First-principles data

According to DFT-r2SCAN, Ce2HfO6 (P-3m1) (-2% uniaxial strain along [0001]) has a lattice parameter a of 3.794 Å, a lattice constant c of 8.933 Å, a density of 8.271 g cm⁻³, a mean distance to the closest neighbouring atom of 2.229 Å, a minimum distance from O to its nearest neighbors of 2.090 Å and a first-shell O bond distance (max.) of 2.706 Å.
According to DD-PBE0, BeCu2I4 (I-42m) has a calculated band gap E_g of 3.80 eV.
According to SOGGA11, MgScSn6 (P4/mmm) has a formation energy from the elements of -0.35 eV/atom.
At the AM05 level, HfV2In (P4/mmm) (on the lattice of HfZr2In) shows a magnetic moment per atom of 0.78 μB per atom.
At the DFT-r2SCAN level, Ga2Se2Te (I41md) (+1.5% biaxial strain in the (001) plane, other dimensions held) shows a calculated band gap E_g of 2.13 eV.
According to DFT-HSE06, Pb3Hg2S5 (C2/m) has a density of 7.803 g cm⁻³, a mean distance to the closest neighbouring atom of 2.614 Å, a lattice parameter a of 12.74 Å, a b-axis lattice constant of 5.992 Å, a lattice constant c of 8.662 Å and a lattice angle β of the conventional cell of 130.4 °.
At the PET-OMAD-S (machine-learned potential) level, PdIn3Bi3 (I4mm) shows a cell volume per atom of 25.4 Å³/atom.
According to r2SCAN+rVV10, C2F6Zn (P21/c) (at 2 GPa) (remark: doubtful) has an electron band mass of 2.08 m_e.
According to MACE-MPA-0 (machine-learned potential), RbPrCdSe3 (Cmcm) (remark: without LO-TO splitting) has a maximum zone-center phonon frequency (no LO-TO splitting) of 192 cm⁻¹.
At the PET-OMat-S (machine-learned potential) level, La2LiAuIn4 (Amm2) shows a formation energy from the elements of -0.52 eV/atom.
According to DFT-PBEsol, La2Pd2Au3 (C2/m) (-1.5% biaxial strain in the (010) plane) has a DOS near E_F (about ±0.2 eV) of 0.431 states/eV per atom, a strain energy E_s of 3.231 meV atom⁻¹ and an average of the two in-plane principal stresses (tension taken as positive) of -1.648 GPa.
According to HSE06@PBE, chalcopyrite silver gallium selenide (I-42d) has a calculated band gap E_g of 1.31 eV. Experiment gives AgGaSe2 (I-42d) a band gap of 1.8 eV (powder, optical band gap).
At the PET-OMat-S (machine-learned potential) level, Y6PdIn2 (P-62m) shows a cell volume per atom of 28.2 Å³/atom.
At the PBEsol+SOC level, Co2In3MnS8 (R-3m) shows a DOS near E_F (about ±0.4 eV) of 0.576 states/eV per atom, a largest on-site spin moment of 3.545 μB and a largest single-atom μ_orb (magnitude) of 0.196 μB.
According to DFT-PBEsol, CeFe2Ga3 (P6/mmm) (remark: doubtful) has a formation energy from the elements of -0.31 eV/atom.
According to PET-OMAD-S+D3(BJ) (machine-learned potential), C7H6N2 (P21) has a formation energy from the elements of -0.02 eV/atom.
At the PET-OMat-S (machine-learned potential) level, Zr4RuPd (P4/mmm) (remark: without LO-TO splitting) shows a maximum zone-center phonon frequency (no LO-TO splitting) of 224 cm⁻¹.
According to EV93, CaB2O3F2 (P31m) (on the lattice of SrB2O3F2) has a calculated minimum vertical band gap of 7.050 eV.
According to PET-OMAD-S (machine-learned potential), PbHg3SSe3 (P3m1) (remark: without LO-TO splitting) has a maximum zone-center phonon frequency (no LO-TO splitting) of 188 cm⁻¹.
At the rVV10 level, Pb2Sb2S3Po2 (P-3m1) shows a G_H of 21.92 GPa, a Hill-averaged Young's modulus of 56.10 GPa, an elastic stiffness c11 of 80.75 GPa, an elastic stiffness c12 of 25.92 GPa, an elastic stiffness c13 of 29.61 GPa and an elastic stiffness c33 of 54.96 GPa.
At the HSE03 level, Sn2Ge2SSe3 (Cmmm) shows a calculated band gap E_g of 0.00 eV.
According to DFT-r2SCAN, RuAgCo (Pmm2) (remark: doubtful: two programs disagree under PBEsol) has a k at 589 nm of 4.697 and a k at 193 nm of 1.931.
At the DD-r2SCANH level, RbAlP (C2/m) (+1.6% uniaxial strain along [010]) shows a calculated minimum vertical band gap of 1.779 eV.
According to PET-OMat-S (machine-learned potential), YCo2Ge2 (I4/mmm) has a formation energy from the elements of -0.61 eV/atom.
According to DFT-HSE06, Y2Hg2In (P4/mbm) has a DOS near E_F (about ±0.2 eV) of 0.460 states/eV per atom.
At the DFT-PBEsol level, Co6PtNi (C2/m) (-2.4% uniaxial strain along [100]) shows a cell volume per atom of 11.0 Å³/atom.
According to PET-OMat-S (machine-learned potential), RuCo3Ag (R3m) has a formation energy from the elements of 0.27 eV/atom.
According to DFT-HSE06, monoclinic aluminum niobate (+1.5% uniaxial strain along [010], other dimensions held) has a mean distance to the closest neighbouring atom of 1.861 Å, a minimum distance from Nb to its nearest neighbors of 1.781 Å and a first-shell Nb bond distance (max.) of 2.305 Å.
At the DFT-PBEsol level, Cd3HgSeS3 (Ima2) shows a cell volume per atom of 25.8 Å³/atom.
At the rVV10 level, MgZn2Cl6 (C2/m) shows a calculated minimum vertical band gap of 3.981 eV.
At the PET-OMat-S (machine-learned potential) level, Be2Zn3Se2Te3 (R3m) shows a G_H of 28.27 GPa, a Hill-averaged Young's modulus of 71.74 GPa, an elastic stiffness c11 of 90.81 GPa, an elastic stiffness c12 of 33.07 GPa, an elastic stiffness c13 of 27.63 GPa and an elastic stiffness c33 of 107.8 GPa.
At the MACE-MPA-0 (machine-learned potential) level, thortveitite-type Sc2Ge2O7 (C2/m) shows a cell volume per atom of 12.9 Å³/atom.